With rigid-ion Morse (force field), we obtain for Zn$_2$MgO$_3$ [P3m1] (+1.5% (0001) biaxial strain) a mean atomic volume of 11.8 Å3/atom. Calculations on TiHfPb$_2$O$_6$ [Fm$\bar{3}$m] (+2% (001) biaxial strain) with r²SCAN yield a mean atomic volume of 13.4 Å3/atom. Calculations on Al$_2$AgCo [P3m1] with PBEsol yield a mean atomic volume of 14.4 Å3/atom. With PBE, we obtain for Fe$_5$Pt [Cmmm] a mean atomic volume of 12.6 Å3/atom. Calculations on Ag$_2$Pt$_3$Ru$_5$ [Cmmm] ([100] axis strained uniaxially by -3%) with PBE yield a mean atomic volume of 14.9 Å3/atom. With SevenNet-l3i5 (machine-learned potential), we obtain for Sn$_2$Ni$_3$Mn$_3$ [Amm2] (-2.4% (001) biaxial strain) a mean atomic volume of 13.4 Å3/atom. With SevenNet-l3i5 (machine-learned potential), we obtain for ordered PtGe$_{0.125}$Si$_{0.875}$ [Pm] ([001] axis strained uniaxially by -3%) a mean atomic volume of 15.5 Å3/atom. With PBE+D3(BJ), we obtain for Ga$_2$NP [P$\bar{6}$m2] a mean atomic volume of 16.6 Å3/atom. Calculations on SnPbCs$_4$Se$_6$ [Cm] (+2% (001) biaxial strain) with PET-OMat-S (machine-learned potential) yield a mean atomic volume of 44.8 Å3/atom. With r²SCAN+rVV10, we obtain for ordered W$_{0.5}$Mo$_{0.5}$Se$_2$ [P$\bar{6}$m2] a mean atomic volume of 20.7 Å3/atom. With PET-OMat-S+D3(BJ) (machine-learned potential), we obtain for Al$_2$NP [R3m] (+1% (11$\bar{2}$0) biaxial strain) a mean atomic volume of 15.0 Å3/atom. Calculations on cubic perovskite SnPbO$_3$ [Pm$\bar{3}$m] (P = 6 GPa) with PBE yield a mean atomic volume of 13.7 Å3/atom. Experimentally, SnPbO3 (Fd-3m) at ambient pressure has a volume of 15.39 Å³/atom (diffraction).